| crystal | symmetry | case | theory | remark | result | measured |
|---|---|---|---|---|---|---|
| Mn3Si2Al | Cmmm | in the Mn3Ga2Al lattice | PBEsol | - | N(E) within ~0.2 eV of E_F 0.597 states/eV per atom; spin polarisation of the electronic states near the Fermi level -40.24 %; largest local magnetic moment (spin contribution) 2.074 Bohr magnetons | - |
| SrCu2Si2 | I4/mmm | - | HSE06 | doubtful: it includes the strain energy of another functional's geometry | E_form -0.33 eV per atom | - |
| ε-indium monoselenide | - | - | rev-vdW-DF2 | without LO-TO splitting | ω_max(Γ) 218 cm^-1 | highest zone-centre phonon 226 cm⁻¹ (Raman scattering) |
| Al6P5As | P-4m2 | - | PBEsol | without LO-TO splitting | ω_max(Γ) 472 cm^-1 | - |
| ScBi3S6 | R-3 | - | SevenNet-l3i5 (machine-learned potential) | - | Voigt–Reuss–Hill shear modulus 13.22 GPa; VRH Young's modulus 36.23 GPa; single-crystal elastic constant C11 63.27 GPa; single-crystal elastic constant C12 31.67 GPa; single-crystal elastic constant C13 43.22 GPa; single-crystal elastic constant C33 59.44 GPa | - |
| CaAl2O4 | P21/m | - | M05 | - | calculated direct gap E_g,dir 7.981 eV | - |
| GaAlWO6 | P-31c | in the InAlWO6 lattice | HISS | - | calculated direct gap E_g,dir 4.539 eV | - |
| Ge3N4 | P31c | +3.6% biaxial strain in the (11-20) plane, other dimensions held | PBEsol | - | strain energy 39.31 meV per atom; average in-plane stress (tensile positive) 13.10 GPa | - |
| HfZr2S3Se3 | P3m1 | - | rVV10 | - | lowest q = 0 optical phonon frequency ν_opt (minus sign if imaginary) 19.72 cm^-1 | - |
| ilmenite nickel titanium oxide | R-3 | uniaxial strain ε = +4.5% along [1-100] | r²SCAN | not the ground state | volume per atom 10.2 Å^3/atom | unstrained NiTiO3 (R-3): volume 10.08 Å³/atom (diffraction) |
| Mg3CdCu2 | P4/mmm | - | PBEsol | - | ρ(300 K) 4.8 uOhm cm | - |
| Zr4Si2CN | P-3m1 | -2.25% (0001) biaxial strain, out-of-plane dimension fixed | r²SCAN | - | N(E) within ~0.2 eV of E_F 0.328 states/eV per atom; strain energy 18.67 meV per atom; average in-plane stress (tensile positive) -8.868 GPa | - |
| PdSi | Pm-3m | - | rev-vdW-DF2 | - | N(E) within ~0.2 eV of E_F 0.385 states/eV per atom; average Fermi velocity 8.893 10⁵ m/s | - |
| Ba2CuO2F2 | I4/mmm | +5.4% shear strain between [110] and [001] | r²SCAN | - | N(E) within ~0.2 eV of E_F 0.105 states/eV per atom; strain energy 3.781 meV per atom; τ_shear 1.405 GPa | - |
| NaSrP | P-62m | in the NaBaP lattice | PBEsol | - | hole effective mass m_h* harmonically averaged over directions 0.278 m_e | - |
| CsPb2F5 | I4/mmm | - | DD-r2SCANH | - | calculated VBM–CBM gap 6.43 eV | - |
| ScBiSb2Te6 | R3m | - | rVV10 | without LO-TO splitting | ω_max(Γ) 212 cm^-1 | - |
| CaSc2Se4 | I422 | - | r²SCAN | without LO-TO splitting | ω_max(Γ) 331 cm^-1 | - |
| cubic boron phosphide | - | uniaxial strain ε = +1% along [110] | r²SCAN | - | volume per atom 11.7 Å^3/atom | unstrained BP (F-43m): volume 11.77 Å³/atom (diffraction) |
| Li3CeBi2 | P-3m1 | (10-10) plane strained biaxially by +0.75% | PET-OMat-S (machine-learned potential) | - | volume per atom 24.5 Å^3/atom | unstrained Li3CeBi2 (P-3m1): volume 23.63 Å³/atom (200 K, diffraction) |
| powellite (calcium molybdate) | - | - | PBEsol | - | bulk modulus 82 GPa | bulk modulus 83 GPa |
| Cd3BAsO3 | P6_3/mmc | - | r2SCAN+D4 | - | calculated VBM–CBM gap 0.00 eV | - |
| Zr3SSe5 | P3m1 | - | PET-OMAD-S+D3(BJ) (machine-learned potential) | without LO-TO splitting | ω_max(Γ) 326 cm^-1 | - |
| MgNiO2 | Pmmm | uniaxial strain ε = -3% along [001] | PBEsol+U | - | magnetic moment per atom 0.00 Bohr magnetons per atom | - |